Calculated properties

GGA-PBEsol predicts that MoCo3Si4 in R3 has an atomic volume of 12 Å³/atom.

GGA-PBEsol gives rhombohedral Zr3In2 in R-3m an atomic volume of 22 Å³/atom.

PET-MAD-S 1.6 (machine-learned potential) predicts that tetragonal SnTe in I4/mmm has an atomic volume of 34 Å³/atom. Measurements on SnTe (Fm-3m) find a volume of 31.45 Å³/atom (diffraction).

PET-OMat-S (machine-learned potential) predicts that La2Au2CuPt3 in Cm (+1.2% biaxial strain in the (001) plane) has an atomic volume of 21 Å³/atom.

r²SCAN predicts that orthorhombic InAl2As3 in Imm2 (-1% [001] uniaxial strain) has an atomic volume of 24 Å³/atom.

DFT-LDA predicts that tetragonal FeGa2 in P4/mmm (remark: not the ground state; doubtful) has an atomic volume of 14 Å³/atom.

r²SCAN predicts that Sc4Ag2LiAl in R-3m has an atomic volume of 20 Å³/atom.

GGA-PBEsol gives trigonal Mg4Hg2STe5 in P3m1 (at p = 1 GPa) an atomic volume of 25 Å³/atom.

MS0 predicts that orthorhombic Ti2Sb in Pnma has an atomic volume of 19 Å³/atom.

GGA-PBEsol predicts that monoclinic FeCo4Mn8 in C2/m (at p = 8 GPa) (remark: doubtful) has an atomic volume of 10 Å³/atom.

GGA-PBEsol predicts that orthorhombic Ti6CrSb2 in Amm2 (-1% [001] uniaxial strain) has an atomic volume of 17 Å³/atom.

r²SCAN gives Zr2V2B3 in C2/m (+1% biaxial strain in the (010) plane) an atomic volume of 14 Å³/atom.

r2SCAN+rVV10 predicts that rhombohedral CO2 in R-3c has an atomic volume of 13 Å³/atom. When CO2 (Pa-3) is measured, the volume is 14.82 Å³/atom (150 K, diffraction).

SOGGA gives rhombohedral VWO2 in R-3m an atomic volume of 10 Å³/atom.

GGA-PBEsol predicts that tetragonal InPtAu6 in I4/mmm has an atomic volume of 17 Å³/atom.

DFT-LDA gives Kr in Fm-3m an atomic volume of 38 Å³/atom.

GGA-PBEsol predicts that Hg4ZnSeTe4 in I-4m2 has an atomic volume of 32 Å³/atom.

GGA-PBEsol gives cubic W6IrRh in Pm-3 an atomic volume of 15 Å³/atom.

MEAM (force field) gives Pt7Al in Fm-3m (at 4 GPa) an atomic volume of 15 Å³/atom.

r²SCAN gives Cd5OTe4 in I-4m2 (-1.2% uniaxial strain along [001]) an atomic volume of 30 Å³/atom.

GGA-PBEsol gives NaLiZnS2 in P3m1 an atomic volume of 18 Å³/atom.

PET-MAD-S 1.6 (machine-learned potential) predicts that trigonal InAlBAs3 in P3m1 (ordered, space group P3m1, 33% unlike pairs) has an atomic volume of 21 Å³/atom.

PET-OMat-S (machine-learned potential) gives rhombohedral Hf3RuC2N2 in R-3m an atomic volume of 11 Å³/atom.

PET-OMAD-S (machine-learned potential) gives CsRbHgTe in P-43m an atomic volume of 40 Å³/atom.